DFT results

Formula  Symmetry  observed  Method  Result
Zn2NF  Pna21  -  HSE06  calculated Eg (direct) 2.54 eV
LaGdBr6  R3  -  r²SCAN+rVV10  calculated Eg (direct) 3.59 eV
monoclinic Al2S3  Cc, no. 9  Al2S3 (P61): band gap 4.1 eV; Al2S3 (γ, ordered-vacancy wurtzite type, trigonal): density 2.36 g/cm³  HSE06+D3  calculated Eg (direct) 4.02 eV; ρ 2.42 g cm⁻³
cubic CdRh2S4  Fd-3m, no. 227  -  HSE06  calculated Eg (direct) 2.13 eV
spinel ZnCo2O4  -  ZnCo2O4 (Fd-3m): band gap 1.3 eV (film, x-ray photoemission and absorption with optical spectroscopy)  r2SCAN  calculated Eg (direct) 1.66 eV
tetragonal LuPaO4  I41/amd, no. 141  -  r2SCAN  calculated Eg (direct) 3.04 eV
monoclinic CaGeCl4  C2/m, no. 12  -  HSE06  calculated Eg (direct) 4.16 eV
triclinic InAsO4·H2O  P-1, no. 2  -  HSE06  calculated Eg (direct) 4.45 eV